{"formula": "tetragonal zirconium germanate (ZrGeO4)", "sg": "I41/a, #88", "xc": "r2SCAN+D4", "ΔE_f [eV/atom]": -2.9}
{"formula": "tetragonal tin tetrafluoride (SnF4)", "sg": "I4/mmm, #139", "observed": "formation enthalpy -1188 kJ/mol (298.15 K)", "xc": "r2SCAN, corrected for spin-orbit coupling", "ΔE_f [eV/atom]": -2.6}
{"formula": "cubic HoIr", "sg": "Pm-3m, #221", "observed": "formation enthalpy -161 kJ/mol, or -0.836 eV/atom (298 K, high temperature calorimetry)", "xc": "PBEsol", "ΔE_f [eV/atom]": -0.8}
{"formula": "TlSe-type thallium indium ditelluride", "xc": "RPBE", "ΔE_f [eV/atom]": -0.4}
{"formula": "MnWO4", "sg": "P2/c", "observed": "formation enthalpy -1305 kJ/mol, or -2.255 eV/atom (powder, 298.15 K)", "xc": "r²SCAN", "ΔE_f [eV/atom]": -2.3}
{"formula": "C15 Laves phase CeIr2", "xc": "BEEF-vdW, with its ensemble's spread", "ΔE_f [eV/atom]": -0.8}
{"formula": "C14 Fe2Sc", "sg": "P63/mmc, #194", "xc": "r²SCAN", "ΔE_f [eV/atom]": -0.1}
{"formula": "D022 Ni3V", "sg": "I4/mmm, #139", "xc": "vdW-DF2", "ΔE_f [eV/atom]": -0.2}
{"formula": "cubic tantalum mononitride", "observed": "TaN (phase not stated): formation enthalpy -59 kcal/mol (298 K)", "xc": "LAK", "ΔE_f [eV/atom]": -0.8}
{"formula": "orthorhombic GeTe4Zr", "sg": "Cmc21, #36", "xc": "vdW-DF-cx", "ΔE_f [eV/atom]": -0.5}
{"formula": "double perovskite Ba2MgWO6", "sg": "Fm-3m", "xc": "PBEsol", "ΔE_f [eV/atom]": -2.8}
{"formula": "cotunnite-type tin(II) chloride", "sg": "Pnma, #62", "observed": "formation enthalpy -325 kJ/mol (298 K)", "xc": "HSE06+D3", "ΔE_f [eV/atom]": -1.1}
{"formula": "β-cadmium tellurite", "sg": "Pnma, #62", "observed": "CdTeO3 (amorphous): formation enthalpy -618 kJ/mol", "xc": "revTPSS", "ΔE_f [eV/atom]": -1.1}
{"formula": "1T-platinum(IV) sulfide", "observed": "formation enthalpy -108.8 kJ/mol", "xc": "PET-OMATPES (a learned potential that was trained on r2SCAN), at its own relaxed structure and not DFT's", "ΔE_f [eV/atom]": -0.4}
{"formula": "trigonal platinum diselenide (PtSe2)", "sg": "P-3m1, #164", "xc": "vdW-DF2", "ΔE_f [eV/atom]": -0.4}
{"formula": "vulcanite CuTe", "sg": "Pmmn", "observed": "formation enthalpy -23.6 kJ/mol (powder, 298 K, emf)", "xc": "LDA", "ΔE_f [eV/atom]": 0.0}
{"formula": "B1 potassium chloride", "observed": "formation enthalpy -437 kJ/mol (298 K)", "xc": "LDA", "ΔE_f [eV/atom]": -2.1}
{"formula": "Hf3Ge2", "sg": "P4/mbm", "xc": "revPBE", "ΔE_f [eV/atom]": -0.7}
{"formula": "zircon-type LuVO4", "sg": "I41/amd", "xc": "MS2", "ΔE_f [eV/atom]": -3.0}
{"formula": "monoclinic InKSe2", "sg": "C2/c, #15", "xc": "PBE", "ΔE_f [eV/atom]": -0.9}
{"formula": "wurtzite magnesium telluride", "observed": "formation enthalpy -208 kJ/mol (powder, tabulated experimental enthalpy)", "xc": "PBEsol", "ΔE_f [eV/atom]": -0.8}
{"formula": "tetragonal lithium hydroxide (LiOH)", "sg": "P4/nmm, #129", "observed": "formation enthalpy -487.4 kJ/mol, or -1.684 eV/atom (powder, 298.15 K, solution calorimetry in water)", "xc": "MACE-MPA-0 (a learned potential that was trained on PBE), at its own relaxed structure and not DFT's", "ΔE_f [eV/atom]": -1.5}
{"formula": "sellaite (magnesium fluoride)", "observed": "formation enthalpy -1124 kJ/mol (298 K, fluorine bomb calorimetry)", "xc": "RPBE", "ΔE_f [eV/atom]": -3.4}
{"formula": "honeycomb sodium iridate", "xc": "HSEsol", "ΔE_f [eV/atom]": -1.3}